Computed values

Formula, Space group, Case, Method, Result, measured
ordered In0.5Ga0.5N (11-20), #156, 8.4 Å film, HSE06@PBE, calculated bandgap 1.70 eV, "In0.5Ga0.5N (alloy, wurtzite, P63mc): band gap 1.75 eV (film, 295 K, optical absorption)"
PdNiGeSi, P21/m, "(010) surface, 5.2 Å film", PBE, electronic density of states near the Fermi level (within about 0.2 eV) 0.414 states/eV per atom, -
Sn2GeSi7, Imm2, -, r2SCAN, cell parameter a 4.010 Å; cell length b 4.013 Å; lattice constant c 28.54 Å, -
NiTiSi2 (100), #31, 7.6 Å film, PBEsol, surface formation energy 1.63 J/m2, -